First-principles data

When Nb<sub>4</sub>CN<sub>3</sub> (space group R-3m, no. 166) (+1.5% [0001]/[1-100] shear strain) is calculated with PBE, the D(E) averaged from about 0.2 eV below to about 0.2 eV above E<sub>F</sub> is 0.422 states/eV per atom.

We ran HSE06@PBE on a 2D sheet of ordered W<sub>0.5</sub>Mo<sub>0.5</sub>S<sub>1.25</sub>Se<sub>0.75</sub> (uniaxial strain ε<sub>yy</sub> = +2.4%, y in-plane and ⊥ shortest lattice vector) (remark: doubtful) and found that its ionization energy is 5.47 eV.

We ran LDA on AuTlAsCl (space group P3m1, no. 156) (remark: doubtful: it relaxed to a cell whose proportions differ from the given one's by over 8%) and found that its formation enthalpy is -0.07 eV/atom.

When PbTiO<sub>2</sub>Se (space group P4mm, no. 99) is calculated with mBJ, the directionally averaged hole effective mass (harmonic mean) is 0.568 m₀.

We ran MACE-MPA-0 (machine-learned potential) on V<sub>2</sub>MnCoAs<sub>2</sub> (space group R3m, no. 160) and found that its C44 is 51.83 GPa.

We ran PET-OMat-S (machine-learned potential) on SrSn<sub>2</sub>Si<sub>2</sub> (space group P-3m1, no. 164) (remark: without LO-TO splitting) and found that its highest phonon wavenumber at q = 0 (without LO–TO splitting) is 286 cm⁻¹.

We ran LDA on GeSi<sub>2</sub>N<sub>4</sub> (space group R3m, no. 160) (uniaxial [0001] strain of +1.5%) and found that its calculated lowest direct band-gap energy E<sub>dir</sub> is 2.279 eV.

When PtCu2 (space group P-3m1) (+0.5% biaxial strain in the (0001) plane) is calculated with PET-MAD-S 1.6 (machine-learned potential) (remark: without LO-TO splitting), the highest phonon wavenumber at q = 0 (without LO–TO splitting) is 242 cm⁻¹.

We ran MACE-MPA-0 (machine-learned potential) on CsGaOTe (space group Pmm2, no. 25) and found that its lowest optical phonon frequency at Γ (imaginary shown as negative) is 22.11 cm⁻¹.

When MnGe<sub>3</sub>S<sub>2</sub>Se<sub>2</sub> (space group Imm2, no. 44) ((001) plane strained biaxially by +3%, remaining dimensions unchanged) is calculated with PBE, the highest spin magnetic moment among all atomic sites is 4.346 μB, the strain energy is 16.36 meV atom⁻¹ and the mean biaxial stress (tension positive) is 3.979 GPa.

When Y<sub>2</sub>Hf<sub>2</sub>O<sub>7</sub> pyrochlore (pressurized to 4 GPa) is calculated with PBEsol, the lowest optical phonon frequency at Γ (imaginary shown as negative) is 68.79 cm⁻¹.

When In<sub>2</sub>AlAs<sub>3</sub> (space group Cc, no. 9) is calculated with PBEsol, the ρ is 5.072 g/cm^3, the mean nearest-neighbour (NN) spacing is 2.517 angstrom, the a-axis lattice constant is 7.278 angstrom, the lattice parameter b is 12.62 angstrom, the c-axis lattice parameter is 7.277 angstrom and the angle between the a and c axes of the conventional cell is 109.4 degrees.

We ran PBEsol on ordered Hf<sub>0.5</sub>Zr<sub>2.5</sub>Ti<sub>2</sub>Si<sub>3</sub> (space group Amm2, no. 38) ((001) plane strained biaxially by +3%) and found that its D(E) averaged from about 0.4 eV below to about 0.4 eV above E<sub>F</sub> is 0.667 states/eV per atom.

When α-PbO2-type GeO<sub>2</sub> is calculated with r2SCAN, the electron effective mass is 0.25 m₀.

We ran LDA+SOC on Ge<sub>3</sub>Br<sub>2</sub>I<sub>4</sub> (space group P-3m1, no. 164) ((0001) plane strained biaxially by -1%) and found that its calculated lowest direct band-gap energy E<sub>dir</sub> is 1.038 eV.

When TaCrC<sub>2</sub> (space group P-6m2, no. 187) (pressurized to 5 GPa) is calculated with PBE, the a-axis lattice constant is 3.551 angstrom, the c-axis lattice parameter is 4.199 angstrom, the ρ is 9.306 g/cm^3, the mean nearest-neighbour (NN) spacing is 2.050 angstrom, the shortest Ta nearest-neighbour distance is 2.050 angstrom and the largest Ta–ligand distance in the first coordination shell is 2.100 angstrom.

When Zr3Ag (space group Pm-3m) (-1% biaxial strain in the (001) plane) is calculated with MACE-MPA-0 (machine-learned potential), the mean atomic volume is 21.3 Å3/atom. Experiment gives unstrained Zr3Ag (P4/mmm) a volume of 20.78 Å³/atom (diffraction).

When Nb<sub>2</sub>MoVO<sub>8</sub> (space group Pm, no. 6) (uniaxial [100] strain of +2%) is calculated with MACE-MPA-0 (machine-learned potential) (remark: doubtful: it relaxed to a cell whose proportions differ from the given one's by over 8%), the strain energy is 1.341 meV atom⁻¹ and the stress along the uniaxial loading direction (positive for tension) is 1.772 GPa.

We ran PBEsol on Al4As3Sb (space group R3m) (+3.6% biaxial strain in the (10-10) plane) and found that its strain energy is 24.64 meV atom⁻¹ and its mean biaxial stress (tension positive) is 4.332 GPa.

We ran PBE0@PBE on ordered Hf<sub>0.5</sub>Zr<sub>0.5</sub>S<sub>2</sub> (space group P-3m1, no. 164) and found that its calculated lowest direct band-gap energy E<sub>dir</sub> is 3.256 eV.

When Sr<sub>2</sub>TiBiO<sub>6</sub> (space group P4/mmm, no. 123) is calculated with vdW-DF2 (remark: doubtful), the D(E) averaged from about 0.2 eV below to about 0.2 eV above E<sub>F</sub> is 0.057 states/eV per atom.

We ran r2SCAN on SiS<sub>2</sub> (space group P6<sub>2</sub>22, no. 180) and found that its mean atomic volume is 26.3 Å3/atom. As measured, SiS2 (I-42d) has a volume of 21.34 Å³/atom (diffraction).

We ran r2SCAN on ScTaO4 (space group I41/a) and found that its a-axis lattice constant is 5.007 angstrom, its c-axis lattice parameter is 10.48 angstrom, its ρ is 7.324 g/cm^3, its mean nearest-neighbour (NN) spacing is 1.942 angstrom, its shortest O nearest-neighbour distance is 1.897 angstrom and its largest O–ligand distance in the first coordination shell is 1.897 angstrom.

When SbSI (space group Pnma) (+3% shear strain between [010] and [100]) is calculated with HSE06@PBE, the calculated E<sub>g</sub> is 2.15 eV. Measurements on unstrained SbSI (paraelectric, Pnma) find an optical gap of 1.95 eV (300 K, optical absorption edge).